CsRbSn$_{2}$O$_{3}$ (R$\bar{3}$m) (P = 3 GPa) was studied in r2SCAN+rVV10, where its calculated minimum vertical band gap equals 0.981 eV.

Y2InCu3O6 (C2/m) (at 12 GPa) was studied in DFT-r2SCAN, where its volume equals 14 Å³/atom.

InGa$_{2}$P$_{2}$Bi (Cm) was studied in DFT (LDA) (remark: doubtful: it includes the strain energy of another functional's geometry), where its ΔH$_{f}$ equals -0.2 eV atom⁻¹.

SrSO4 (I41/amd) (on the lattice of CaSO4) was studied in HSE06+BSE, where its binding energy of the first direct exciton equals 1.174 eV and its n at 589 nm including e–h interaction equals 1.725. In experiments on unstrained SrSO4 (celestite, Pnma), the refractive index is 1.62 (at 589 nm).

Within PET-OMAD-S (machine-learned potential), Pt$_{5}$Tl (Cmmm) is found to have a bulk modulus K of 221 GPa.

Within TASK, MgTiO$_{3}$ (Cmcm) is found to have a harmonic mean of the directional hole effective masses of 0.806 m_0.

Within DFT-r2SCAN, CsRbGeBr$_{4}$ (I4mm) ((110) biaxial strain, ε = -2%) is found to have a lowest optical-branch frequency at the BZ center (negative for an imaginary mode) of -55.94 cm⁻¹.

Within DFT-r2SCAN, ordered SrRu$_{2}$GeAs$_{0.5}$P$_{0.5}$ (Amm2) ((100) biaxial strain, ε = -1%) is found to have a DOS within ~0.2 eV of E$_{F}$ of 0.424 states/eV per atom, an E(ε) − E(0) of 2.337 meV atom⁻¹ and a mean biaxial stress (tension positive) of -2.027 GPa.

Nb2Si (P63/mmc) was studied in DFT-PBEsol, where its ΔH$_{f}$ equals -0.4 eV atom⁻¹.

PtVTe$_{3}$S (P3m1) was studied in r2SCAN+SOC, where its net spin moment equals 0.3 μB per atom.

Within DFT-PBEsol, Cs2TiCl6 (Fm-3m) is found to have a maximum phonon frequency at Γ (simulation cell) of 325.4 cm⁻¹.

Ta$_{4}$CoSi (I422) was studied in DFT-r2SCAN, where its ΔH$_{f}$ equals -0.4 eV atom⁻¹.

orthorhombic PtGe ((100) biaxial strain, ε = -0.75%) was studied in DFT-PBEsol, where its volume equals 16 Å³/atom. Measurements on unstrained PtGe (Pnma) find a volume of 16.08 Å³/atom (diffraction).

ZrMoN (P4/nmm) (-0.5% uniaxial deformation along [110]) was studied in DFT-r2SCAN, where its room-temperature resistivity equals 19 micro-ohm cm.

HfNb (Fd$\bar{3}$m) was studied in BEEF-vdW, where its DOS within ~0.2 eV of E$_{F}$ equals 1.692 states/eV per atom and its average band velocity magnitude at E$_{F}$ equals 4.041 10⁵ m/s.

BaAu2PbTe4 (I222) was studied in rev-vdW-DF2, where its lowest optical-branch frequency at the BZ center (negative for an imaginary mode) equals 16.91 cm⁻¹.

ordered FrMnBr$_{0.5}$Cl$_{2.5}$ (Amm2) was studied in DFT-PBEsol (remark: not the ground state), where its largest local magnetic moment (spin contribution) equals 4.419 μ_B.

TiNi$_{2}$Si$_{2}$ (I4/mmm) was studied in N12, where its ΔH$_{f}$ equals -0.9 eV atom⁻¹.

RbAgH$_{3}$ (I4/mmm) was studied in DFT-PBEsol, where its volume equals 15 Å³/atom.

Within PET-OMat-S (machine-learned potential), VMoSiGe$_{3}$ (Cm) is found to have a volume of 15 Å³/atom.

Zr$_{3}$InB (Pm$\bar{3}$m) was studied in DFT-r2SCAN, where its volume equals 20 Å³/atom.

BaGeF (R-3m) was studied in DFT (LDA), where its ΔH$_{f}$ equals -2.4 eV atom⁻¹.

Within DFT (LDA), In$_{2}$MnSnS$_{4}$ (I$\bar{4}$2m) (remark: doubtful: it includes the strain energy of another functional's geometry) is found to have a ΔH$_{f}$ of -0.4 eV atom⁻¹.

Within DD-RSH-CAM, TiPtSi (F-43m) (+1% biaxial strain in the (110) plane) is found to have a calculated VBM–CBM gap of 1.4 eV.

YAg2Zn2 (I4/mmm) (-1.2% biaxial strain in the (110) plane) was studied in HSEsol, where its calculated VBM–CBM gap equals 0.0 eV.

Na2RbRhCl6 (R3) was studied in DFT-HSE06, where its calculated minimum vertical band gap equals 3.634 eV.

Within TM, TaP (I41md) is found to have a ΔH$_{f}$ of -1.0 eV atom⁻¹.

α-oxygen (O) (P = 1.5 GPa) was studied in HSE06+D3, where its a-axis lattice constant equals 5.694 Å, its c equals 4.080 Å, its theoretical density equals 1.702 g/cm3, its smallest first-neighbour distance of oxygen equals 1.208 Å, its longest O bond length in the first coordination shell equals 1.208 Å and its volume change equals -17.21 %. When O2 (α, C2/m) at ambient pressure is measured, the density is 1538 kg/m³.

ordered Ge$_{0.75}$Si$_{0.25}$ (Pmma) (under biaxial strain of +3% in the (010) plane, other dimensions fixed) was studied in DFT-r2SCAN (remark: without LO-TO splitting), where its highest-frequency Γ mode without LO–TO splitting equals 381 cm⁻¹.

Mg7ZnO8 (Cmmm) was studied in WC, where its calculated minimum vertical band gap equals 4.152 eV.

MgAgAlTe$_{3}$ (Cm) was studied in DFT-HSE06, where its theoretical density equals 4.705 g/cm3, its average nearest-neighbour interatomic distance equals 2.668 Å, its a-axis lattice constant equals 14.86 Å, its cell length b equals 4.427 Å, its c equals 6.453 Å and its lattice angle β of the conventional cell equals 115.7 degrees.

Within DFT-PBEsol, ordered W$_{0.5}$Mo$_{0.5}$Si$_{0.5}$Ge$_{1.5}$ (Amm2) is found to have a volume of 14 Å³/atom.